Simulation summary

## ordered Mg0.5Zn0.5O [P-6m2, No. 187], N on the O site (next to 3 Mg and 2 Zn), 6.25% N substitution
r²SCAN results
M_tot per cell: 1 μ_B
largest single-site spin moment (m_max): 0.370 μ_B

## (100) ordered Si0.5Sn0.5 surface [Imm2, No. 44], slab thickness 6.3 Å, H-passivated
GGA-PBEsol results
VBM depth below vacuum: 4.65 eV

## (010) In3P2Sb surface [Imm2, No. 44], slab thickness = 6.5 Å
PET-OMat-S (machine-learned potential) results
E_surf: 0.57 J m⁻²

## HfGeO4 [I41/a]
GGA-PBE results
remark: doubtful: it includes the strain energy of another functional's geometry
formation enthalpy: -2.52 eV/atom

## (0001) Mg2Pt3O8 surface [R-3m, No. 166], slab thickness = 14.5 Å
GGA-PBE results
remark: doubtful: it includes the strain energy of another functional's geometry
E_surf: 0.91 J m⁻²

## ScSbSe2Te [R3m, No. 160], 2D form, 1L nanosheet
PBE+D3(BJ) results
remark: doubtful
VBM depth below vacuum: 5.97 eV

## Mg2SSe [P3m1], (11-20) surface, 6.2 Å film
GGA-PBE results
VBM depth below vacuum: 6.09 eV

## alpha-GeSe [Pnma], sheet, 4 layers
DFT-LDA results
VBM depth below vacuum: 4.85 eV
measured: GeSe (orthorhombic layered, Pnma): ionisation energy 5.48 eV (XPS)

## LiAlS2 [R3m, No. 160], Pb on the Al site, site fraction 1/7
PBE0 results
calculated widest gap in the density of states around E_F: 1.788 eV
calculated E_gap (HOMO-LUMO): 1.655 eV
M_tot per cell: 1 μ_B
largest single-site spin moment (m_max): 0.295 μ_B

## BiInSe3, sheet
GGA-PBE results
conduction band minimum below the vacuum level: 5.10 eV

## ordered Hf0.25Zr0.75O2 [P-4m2, No. 115], Nb on the Zr site (site 1 of 2), site fraction 1/12
GGA-PBE results
calculated widest gap in the density of states around E_F: 3.337 eV
calculated E_gap (HOMO-LUMO): 0.000 eV

## Si4GeC3 [P-43m], Sb substituting for C, 1 in 12
rSCAN results
remark: doubtful: it includes the strain energy of another functional's geometry
ΔE_sub: 1.77 eV